DFT (PBE) predicts that LiPbH3 (space group Pm-3m) (on the lattice of LiBaH3) has a polycrystalline shear modulus in the Voigt-Reuss-Hill approximation of 21.93 GPa, a modulus of elasticity (Hill average) of 50.93 GPa, an elastic stiffness coefficient c$_{11}$ of 53.25 GPa, an elastic stiffness coefficient c$_{12}$ of 10.97 GPa, an elastic stiffness coefficient c$_{44}$ of 22.46 GPa and a Poisson's ratio (Voigt–Reuss–Hill average) of 0.161.

DFT (PBEsol) gives CaCu5-type LaCo$_{5}$ (+1% uniaxial strain along [1-100]) a near-Fermi-level density of states (DOS, window half-width ≈ 0.2 eV) of 1.578 states/eV per atom, a DOS spin polarization near E$_{F}$ of -79.36 %, a largest on-site spin moment of 1.491 μ_B, a ΔE vs. the undeformed cell of 0.345 meV atom⁻¹ and a uniaxial stress (tension positive) of 0.893 GPa. Experimentally, unstrained LaCo5 (P6/mmm) has an ordered moment of 1.76 μB (for Co, 293 K, time-of-flight neutron powder diffraction).

vdW-DF predicts that InBi (space group P4/nmm) has an atomic volume of 34.6 Å³ per atom. Experiment gives it a volume of 29.88 Å³/atom (diffraction).

hybrid DFT (HSE06) predicts that a two-dimensional (2D) nanosheet of WMoS$_{4}$ (on the lattice of WMoSe4) has an ionization energy of 6.06 eV.